Calculated properties

crystal & symmetry & case & experiment & method & remark & result \\
\hline
monoclinic Ca-Au-Ga compound CaAuGa & C2/m, No. 12 & - & - & DFT (PBEsol) & - & frequency of the lowest Γ-point optical mode (negative values denote imaginary frequencies) 62.07 1/cm \\
tetragonal V-Cr-Fe compound V₄CrFe₃ & P4/mmm, No. 123 & Vac_{V} (q = 0) center (8-fold site), 32-site supercell & - & DFT (PBEsol) & doubtful & total spin magnetic moment of the cell 1.333 μ_B \\
Ca2HfTaN4 & P2/m & P substituting for N (next to 3 Ca, 2 Hf and 1 Ta), 1 in 16 & - & hybrid DFT (HSE06) & - & average DOS within approximately ±0.4 eV of the Fermi level 0.172 states/eV per atom \\
rhombohedral rubidium lithium indium chloride RbLi₂InCl₆(11-20) surface & R-3, No. 148 & thickness t = 6.4 Å & - & DFT (PBEsol) & - & electron affinity (EA) 3.85 eV \\
rhombohedral Ba-Pt-Cu-Zn compound Ba₂PtCuZn₆(11-20) surface & R-3m, No. 166 & thickness t = 9.9 Å & - & HSE12s & - & average DOS within approximately ±0.2 eV of the Fermi level 0.428 states/eV per atom \\
orthorhombic Fe-Ir compound Fe₅Ir(100) surface & Cmmm, No. 65 & thickness t = 4.0 Å & - & HISS & doubtful: it includes the strain energy of another functional's geometry & γ_surf 2.12 J m⁻² \\
Sc2Pt9Zn & P4/mmm & - & - & DFT (PBEsol) & - & average DOS within approximately ±0.4 eV of the Fermi level 0.660 states/eV per atom \\
tetragonal calcium rhodium phosphide CaRh₄P₃ & P4/mmm, No. 123 & V_{P} (q = 0) center (8-fold site), 32-site supercell & - & DFT (PBEsol) & - & average DOS within approximately ±0.4 eV of the Fermi level 0.350 states/eV per atom \\
hexagonal platinum boride Pt₂B & P6₃/mmc, No. 194 & - & - & DFT (PBEsol) & - & average DOS within approximately ±0.4 eV of the Fermi level 0.508 states/eV per atom \\
monoclinic Mn-Pt compound MnPt₅ & C2/m, No. 12 & Pt_{Mn} (q = 0) center, manganese-rich, 36 atoms/cell & - & DFT (PBEsol) & - & defect formation energy 1.17 eV \\
monoclinic sodium titanium oxide Na₂TiO₃(001) surface & C2/c, No. 15 & thickness t = 7.5 Å & - & SevenNet-0+D3(BJ) (machine-learned potential) & - & γ_surf 1.16 J m⁻² \\
monoclinic Sb₂SeTe₂ & P2₁/m, No. 11 & isolated sheet, 2 ML & bulk Sb2SeTe2 (alloy, R-3m): band gap 0.42 eV (98 K, FTIR) & TASK & - & calculated band gap 0.84 eV \\
monoclinic Ni-Ag-Sn-Bi compound Ni₃AgSn₂Bi(010) surface & Cm, No. 8 & thickness t = 6.3 Å & - & DFT-LDA & doubtful: it includes the strain energy of another functional's geometry & γ_surf 1.16 J m⁻² \\
cubic Y-Bi compound Y₄Bi₃ & I-43d, No. 220 & Yᵢ (q = 0) center, 28-site supercell & - & hybrid DFT (HSE06) & - & average DOS within approximately ±0.4 eV of the Fermi level 0.780 states/eV per atom \\
monoclinic vanadium niobium oxide VNbO₄(001) surface & C2/m, No. 12 & thickness t = 6.2 Å & - & GAM & - & electron work function 4.14 eV \\
tetragonal Pt-Al compound Pt₂Al & I4/mmm, No. 139 & V_{Al} (q = 0) center, 27-site supercell & - & hybrid DFT (HSE06) & - & average DOS within approximately ±0.4 eV of the Fermi level 0.302 states/eV per atom \\
monoclinic scandium gallium nitride Sc₅GaN₆(010) surface & C2/m, No. 12 & thickness t = 14.1 Å & - & vdW-DF3-opt2 & - & electron affinity (EA) 3.25 eV \\
orthorhombic strontium oxide SrO₂(100) surface & Cmcm, No. 63 & thickness t = 10.3 Å & - & EV93 & - & electron affinity (EA) 1.57 eV \\
tetragonal Y-Rh-Sn compound YRh₂Sn(100) surface & I4/mmm, No. 139 & thickness t = 4.5 Å & - & DFT (r2SCAN) & - & γ_surf 1.08 J m⁻² \\
monoclinic Sc-Ni-Al compound ScNiAl₄(110) surface & P2₁/m, No. 11 & thickness t = 7.6 Å & - & r2SCAN+rVV10 & - & γ_surf 1.90 J m⁻² \\
Pd3Au7 & C2/m & - & - & WC & - & average DOS within approximately ±0.4 eV of the Fermi level 0.419 states/eV per atom \\
Ti4InBiN2 & P-6m2 & - & - & DFT (PBEsol) & without LO-TO splitting & highest-frequency Γ mode without LO–TO splitting 592 1/cm \\
trigonal barium scandium iridium oxide BaScIrO₆ & P312, No. 149 & Irᵢ (q = 0) center, 27-site supercell & - & AM05 & - & average DOS within approximately ±0.4 eV of the Fermi level 0.582 states/eV per atom; spin polarization near the Fermi level -11.99 %; total spin magnetic moment of the cell 5.628 μ_B; max. atomic spin moment m_s 1.287 μ_B \\
orthorhombic Ti-Ir compound TiIr₂ & Cmmm, No. 65 & - & - & DFT (PBEsol) & - & volume per atom 14.3 A^3/atom \\